DFT results

- Ge5Si3 [Cm], -2% uniaxial strain along [010]: AM05 (remark: doubtful: so small a gap may close between the k-points) computed energy band gap 0.05 eV
- SnSiO3 [Cm]: PBEsol formation energy per atom -2.03 eV/atom
- MgZnO2 [C2/c, monoclinic]: LDA formation energy per atom -2.38 eV/atom
- ThPd2H2 [P6/mmm, hexagonal], at the lattice parameters of ThNi2H2: r2SCAN density of electronic states g(E) within roughly 0.2 eV on either side of the Fermi level 0.344 states/eV per atom
- Heusler FeCo2Ge [Fm-3m, cubic], under an applied pressure of 2.5 GPa: LDA mean Fermi speed 2.444 10⁵ m/s, maximum atom-resolved spin moment 2.734 Bohr magnetons
- ZrTi3Si2Ge2 [Pm, monoclinic], under an applied pressure of 16 GPa: r2SCAN maximum distance from Si to its first-shell neighbors 2.746 Å, volume strain εV -8.898 %
- Na3AgO [Pm-3m, cubic], ε_biax = -1.6% in the (001) plane: LDA (remark: without LO-TO splitting) highest Γ-point phonon frequency 419 1/cm
- TiAlCu2 [P4mm, tetragonal]: MACE-MPA-0 (machine-learned potential) V/N 14.0 Å³/atom [experiment: TiAlCu2 (Fm-3m): volume 13.66 Å³/atom (diffraction)]